ordered Ge0.75Si0.25 (P-1), neutral Si_i defect, 32 atoms/cell | GGA-PBE | largest displacement magnitude among host-lattice atoms 1.515 Å
SSeSn (Imma), (110) facet, 8.0 Å thick film | r²SCAN | theoretical energy band gap 1.00 eV; vs measured: SSeSn (alloy, P-3m1): band gap = 1.59 eV (nanostructure, diffuse reflectance)
Mo4Nb2Ti (Cm), neutral Nb_Ti defect, 28 atoms/cell | GGA-PBEsol | N(E) within ~0.4 eV of EF 0.789 states/eV per atom
HfCl4 (P-1), S substituting for Cl (2-fold site), 1 in 24 | PBE+D3(BJ) | net spin magnetization integrated over the cell 1 μB | highest spin magnetic moment among all atomic sites 0.473 μB